Crystal	Symmetry	System	Method	Remark	Result	measured
ordered Ba0.5Sr0.5CaGe	Pmn2_1, no. 31	-	SevenNet-l3i5+D3(BJ) (machine-learned potential)	-	formation energy per atom -0.66 eV/atom	-
Mg2AgInTe4	I-42m	-	PET-MAD-S 1.6+D3(BJ) (machine-learned potential)	-	formation energy per atom -0.70 eV/atom	-
O7 Sc2 Ti2	C2/m, no. 12	-	r2SCAN meta-GGA	doubtful: two programs disagree under PBEsol	lattice thermal conductivity at 300 K, averaged over x, y and z 7.204 W/mK; Tr(κ_L)/3 at 300 K with zero isotopic mass variance 7.215 W/mK	-
InS (indium monosulfide)	Pnnm, no. 58	-	DFT (PBEsol)	doubtful: it relaxed to a cell whose proportions differ from the given one's by over 8%	volume 22.9 Å³ per atom	volume 23.29 Å³/atom (diffraction)
YAu2Zn3	P6/mmm	-	r2SCAN meta-GGA	-	calculated density 10.51 g/cm^3; mean nearest-neighbour (NN) spacing 2.728 Å; a 5.290 Å; cell length c 4.428 Å; mean distance d_avg of the 6 nearest atoms from the Au site 2.690 Å	-
Co2 Cs1 P2	I4/mmm, no. 139	-	DFT-LDA	doubtful: it includes the strain energy of another functional's geometry	formation energy per atom -0.70 eV/atom	-
ordered GaAs0.75Sb0.25	P-4m2, no. 115	-	MS-B86bl	-	volume 24.8 Å³ per atom	-
ordered Si0.5Ge0.5O2	P1, no. 1	at 4 GPa	HSE06+BSE	-	electron–hole binding energy of the lowest direct excitonic state 1.055 eV; lowest bright exciton energy 5.636 eV; BSE refractive index at 589 nm 1.731	-
LaScTa2O8	C2	-2% biaxial strain in the (100) plane	RS-DDH	-	computed band gap 5.82 eV	-
Hf3TaPd2Sb6	Fmm2	-	r2SCAN meta-GGA	-	mean separation ⟨d⟩ between hafnium and its 9 closest neighbors 2.972 Å	-
F6 In2 Ti1	C2/m, no. 12	-	TPSSh	-	computed band gap 1.97 eV	-
SrRuGa	P4/nmm	-	MACE-MPA-0 (machine-learned potential)	-	incompressibility 24 GPa	-